Pb6S5Se (C2/m), +3% biaxial strain in the (001) plane; PBEsol (remark: doubtful: the gap is so narrow that the bands may be crossed or inverted); calculated smallest direct gap 0.381 eV
InGaAl2O6 (#146), -3.6% (0001) biaxial strain; LDA; calculated smallest direct gap 3.588 eV
KHTa2O6 (#146); vdW-DF; calculated smallest direct gap 3.787 eV
KLi3H8N4 (#82); HSE06@PBE; calculated smallest direct gap 3.789 eV
MgCdZn3O5 (#160); r²SCAN; calculated smallest direct gap 0.720 eV
h-boron nitride (#194); GW (G0W0 from PBE); calculated smallest direct gap 4.951 eV [experiment: BN (hexagonal (layered), P63/mmc): smallest direct gap = 6.42 eV (film, 300 K, photocurrent excitation spectroscopy)]
tetragonal Sr2ZnMoO6; r2SCAN+D3(BJ); calculated smallest direct gap 2.742 eV
WMoSe4 (#59), -3% axial strain in the [001] direction; PBE0; calculated smallest direct gap 2.263 eV [experiment: unstrained WMoSe4 (alloy, P63/mmc): smallest direct gap = 1.6 eV (80 K, reflectance)]
PbAs2Se2Te2 (#166), lattice parameters set to PbAs2S2Te2 values; PBE+rVV10L; calculated smallest direct gap 0.155 eV
WMo2S6 (#8), +1.5% axial strain in the [010] direction; GW (G0W0 from PBE); calculated smallest direct gap 1.638 eV
AgBaF3 (#221); AM05; calculated smallest direct gap 2.070 eV
Al7As3PSb3 (P1), on the lattice of Ga7As3PSb3; HSE06+D3(BJ); calculated smallest direct gap 2.317 eV
K3InF6 (#225); LDA; calculated smallest direct gap 5.190 eV
germanium nitride (#220); PBE0; calculated smallest direct gap 4.202 eV
Pb2ZrTiO6 (P4mm); LDA; calculated smallest direct gap 1.880 eV
tetragonal BaTiO3 (P4mm), -1.2% biaxial strain in the (110) plane; PBEsol; calculated smallest direct gap 2.241 eV [experiment: unstrained BaTiO3 (P4mm): smallest direct gap = 3.05 eV (298 K, optical absorption)]